Calculated properties

Within PBE, Cs2ReCl6 (Fm-3m) is found to have a cell parameter a of 10.56 Å, a density of 3.749 g/cc and a mean nearest-neighbour (NN) spacing of 2.682 Å. In experiments on it, a = 10.258 Å (290 K, powder X-ray diffraction).

Within LDA, Sr2LuNbO6 (P4/mmm) (remark: doubtful: the gap is so narrow that the bands may be inverted) is found to have a direction-averaged hole mass m_h (harmonic mean) of 0.633 mₑ.